compound  symmetry  system  method  remark  result  measured
MoSiB₄  Immm, no. 71  -  LDA  -  mean density of states in a window of roughly ±0.2 eV centred on EF 0.253 states/eV per atom  -
WV₄Ti  F4̄3m, no. 216  (001) plane strained biaxially by -2%  TM  -  mean density of states in a window of roughly ±0.2 eV centred on EF 1.478 states/eV per atom; strain energy 9.677 meV per atom; average in-plane normal stress (+ tensile, − compressive) -5.715 GPa  -
Pt3In4  R-3m  -  OFR2  -  mean density of states in a window of roughly ±0.2 eV centred on EF 0.357 states/eV per atom  -
ReZrSe₃Te  P3m1, no. 156  at 4 gigapascals  r2SCAN+rVV10  -  mean density of states in a window of roughly ±0.2 eV centred on EF 0.586 states/eV per atom  -
Pb₂GeSi  P3m1, no. 156  -  r2SCAN+rVV10  -  mean density of states in a window of roughly ±0.2 eV centred on EF 0.377 states/eV per atom  -
Au₃In₂As₅  R3m, no. 160  lattice fixed to that of In₂Au₃Sb₅  r2SCAN  -  mean density of states in a window of roughly ±0.2 eV centred on EF 0.665 states/eV per atom  -
PtSnS₃Te  P3m1, no. 156  -  PBEsol+SOC  -  mean density of states in a window of roughly ±0.2 eV centred on EF 0.282 states/eV per atom  -
InAu  P6₃/mmc, no. 194  -  HSE06  -  mean density of states in a window of roughly ±0.2 eV centred on EF 0.361 states/eV per atom; mean Fermi speed 11.16 10⁵ m/s  -
Nb4TiN5  Amm2  -  HISS  -  mean density of states in a window of roughly ±0.2 eV centred on EF 0.329 states/eV per atom  -
GaNi₂Ti  P4/mmm, no. 123  -  PBEsol  -  mean density of states in a window of roughly ±0.2 eV centred on EF 0.809 states/eV per atom; mean Fermi speed 2.652 10⁵ m/s; isotropic shear modulus μ (Hill approximation) 53.59 GPa; Young's modulus E in the Hill approximation 145.6 GPa; C11 205.1 GPa; C12 162.1 GPa  -
HfPt2Au  I4/mmm  -  HSE06  -  mean density of states in a window of roughly ±0.2 eV centred on EF 0.234 states/eV per atom; mean Fermi speed 8.298 10⁵ m/s; isotropic shear modulus μ (Hill approximation) 94.07 GPa; Young's modulus E in the Hill approximation 247.0 GPa; C11 295.3 GPa; C12 180.8 GPa  -
orthorhombic WP  -  uniaxial [100] strain of -1%  r2SCAN+SOC  -  mean density of states in a window of roughly ±0.2 eV centred on EF 0.374 states/eV per atom; strain energy 1.157 meV per atom; tension-positive uniaxial stress -2.549 GPa  -
rock-salt ZrN  Fm3̄m, no. 225  -  r2SCAN  -  mean density of states in a window of roughly ±0.2 eV centred on EF 0.323 states/eV per atom; mean Fermi speed 10.47 10⁵ m/s; intraband plasma frequency ωp (isotropic average) 8.874 eV; direction-averaged ρλ 6.745 10⁻¹⁶ Ω m²  ZrN (Fm-3m): plasma energy 8.08 eV (film, Drude-Lorentz fit to a published dielectric function)
AuAgSn4  P2/m  -  optPBE-vdW  -  mean density of states in a window of roughly ±0.2 eV centred on EF 0.451 states/eV per atom  -
SrRhGe3  I4mm  -  rev-vdW-DF2  -  mean density of states in a window of roughly ±0.2 eV centred on EF 0.354 states/eV per atom  -
YAsTe  P4/nmm  at 4.5 GPa  vdW-DF2  -  mean density of states in a window of roughly ±0.2 eV centred on EF 0.359 states/eV per atom  -
Mo2Ru4AgAl  R-3m  -2.4% uniaxial strain along [0001]  LAK  -  mean density of states in a window of roughly ±0.2 eV centred on EF 0.275 states/eV per atom  -
MnCo  R3̄m, no. 166  -  PBEsol  -  mean density of states in a window of roughly ±0.2 eV centred on EF 1.619 states/eV per atom; mean Fermi speed 2.601 10⁵ m/s  -
ZnNi₂Mo  P4/mmm, no. 123  -  r2SCAN  -  mean density of states in a window of roughly ±0.2 eV centred on EF 0.698 states/eV per atom; mean Fermi speed 3.646 10⁵ m/s  -
Mo₄Si₃Ge  C2/m, no. 12  -  LDA  -  mean density of states in a window of roughly ±0.2 eV centred on EF 0.736 states/eV per atom  -
TaZrSeTe₃  P3m1, no. 156  (0001) plane strained biaxially by +1%, remaining dimensions unchanged  r2SCAN+D3(BJ)  -  mean density of states in a window of roughly ±0.2 eV centred on EF 0.475 states/eV per atom; strain energy 2.021 meV per atom; average in-plane normal stress (+ tensile, − compressive) 1.110 GPa  -
Heusler-type Mn₃Si  -  -  vdW-DF-cx  -  mean density of states in a window of roughly ±0.2 eV centred on EF 1.105 states/eV per atom; mean Fermi speed 1.776 10⁵ m/s; DOS spin polarization near EF 59.13 %; maximum site-projected spin moment 2.085 μB  ordered moment 0.19 μB (single crystal, for Mn, single-crystal neutron diffraction)
Ru2AlCu  R-3m  on the lattice of Ru2NiCu  r2SCAN  doubtful  mean density of states in a window of roughly ±0.2 eV centred on EF 0.842 states/eV per atom  -
ZnZr3  Cmcm  on the lattice of MgZr3  PBEsol  -  mean density of states in a window of roughly ±0.2 eV centred on EF 1.324 states/eV per atom  -